Task: estimate the LDA result for Ba4SnPbO8 (space group Cmmm, #65).
Answer: mean atomic volume 16.6 Å3/atom

Experiment gives TaNO (C2/m) a volume of 13.51 Å³/atom (diffraction).
Q: What does PBEsol give for TaNO (space group C2/m, #12)?
A: The mean atomic volume is 13.4 Å3/atom.

Q: What does LDA give for Pb4Sn4S4TeSe3 (space group I4/mmm)?
A: The mean atomic volume is 26.0 Å3/atom.

When SiO2 (C2221) is measured, the volume is 15.08 Å³/atom (diffraction).
Q: What does PBE+D3 give for orthorhombic tridymite (SiO2) (space group C2221)?
A: The mean atomic volume is 14.6 Å3/atom.

Task: estimate the MACE-MPA-0 (machine-learned potential) result for Li4Ag2InBi (space group R3m, #160).
Answer: mean atomic volume 19.1 Å3/atom

Task: estimate the SevenNet-0+D3(BJ) (machine-learned potential) result for MgZn5O6 (space group C2).
Answer: mean atomic volume 12.1 Å3/atom

Task: estimate the Stillinger-Weber (force field) result for Zn2SeTe (space group P3m1, #156).
Answer: mean atomic volume 25.6 Å3/atom

Q: What does MACE-MPA-0 (machine-learned potential) give for Pb2RuFeO6 (space group Fm-3m, #225) (remark: not the ground state)?
A: The mean atomic volume is 12.7 Å3/atom.

Task: estimate the r2SCAN result for hafnium titanate (space group I4_1md, #109).
Answer: mean atomic volume 11.4 Å3/atom

Q: What does PET-OMat-S (machine-learned potential) give for La2Ni4Zn3Ge3 (space group P6/mmm)?
A: The mean atomic volume is 16.7 Å3/atom.

Q: What does MACE-MPA-0 (machine-learned potential) give for Pd4Se3O (space group I-42m, #121)?
A: The mean atomic volume is 19.1 Å3/atom.

Q: What does PBE+D3(BJ) give for Sb4SSe2Te3 (space group Cm, #8)?
A: The mean atomic volume is 28.3 Å3/atom.

Experimentally, AlAsO4 (P3121) has a volume of 13.63 Å³/atom (293 K, diffraction).
Q: What does PBEsol give for AlAsO4 (space group I-4)?
A: The mean atomic volume is 16.4 Å3/atom.

Q: What does PBEsol give for SnSiO4 (space group C222_1, #20)?
A: The mean atomic volume is 16.2 Å3/atom.

Q: What does PET-OMat-S (machine-learned potential) give for CdHg2Zn2Te5 (space group Cm)?
A: The mean atomic volume is 33.7 Å3/atom.

Task: estimate the PBE+D3(BJ) result for SbAsI6 (space group R3, #146).
Answer: mean atomic volume 38.3 Å3/atom

Q: What does PET-OMat-S (machine-learned potential) give for Ga2Al4AsP2Sb3 (space group Pm)?
A: The mean atomic volume is 25.7 Å3/atom.

Q: What does SevenNet-l3i5 (machine-learned potential) give for Mg2GeO2Se2 (space group Cm, #8)?
A: The mean atomic volume is 21.1 Å3/atom.

Task: estimate the PBEsol result for In2AlAs2Sb (space group P3m1, #156).
Answer: mean atomic volume 28.3 Å3/atom

Measurements on TiO2 (P42/mnm) find a volume of 10.39 Å³/atom (300 K, diffraction).
Task: estimate the PBEsol result for pyrite-type titania (space group Pa-3, #205).
Answer: mean atomic volume 9.5 Å3/atom

Task: estimate the LDA result for GeSiN2O (space group Cc, #9).
Answer: mean atomic volume 12.7 Å3/atom

Q: What does PET-MAD-S 1.6 (machine-learned potential) give for Cd2Hg2S3Se (space group Pmm2)?
A: The mean atomic volume is 26.6 Å3/atom.

Q: What does revPBE give for CdZnTeSe (space group Pmm2, #25)?
A: The mean atomic volume is 30.3 Å3/atom.

Task: estimate the SevenNet-l3i5 (machine-learned potential) result for Au2CuSn (space group P4mm).
Answer: mean atomic volume 18.7 Å3/atom